Within DFT (LDA), HfTi<sub>3</sub>Se<sub>8</sub> (space group P-4m2) (at 1 GPa) is found to have a lattice parameter a of 4.391 Å, a unit-cell parameter c of 12.71 Å, a crystallographic density D<sub>x</sub> of 6.461 g/cm³ and a mean nearest-neighbour distance of 2.546 Å.

Within DFT (LDA), arsenopyrite (iron arsenide sulfide) (-2% biaxial strain in the (100) plane) is found to have a lattice parameter a of 5.652 Å, a lattice parameter b of 5.449 Å, a unit-cell parameter c of 5.541 Å, a crystallographic density D<sub>x</sub> of 6.825 g/cm³, a mean nearest-neighbour distance of 2.182 Å and a d<sub>min</sub>(As–first shell) of 2.295 Å. Measurements on FeAsS (P21/c) find a = 5.761, b = 5.684, c = 5.767 Å (single crystal, 298 K, single-crystal X-ray diffraction, on the paper's own axes). Measurements on unstrained FeAsS (arsenopyrite, P21/c) find a density of 6.162 g/cm³ (X-ray density).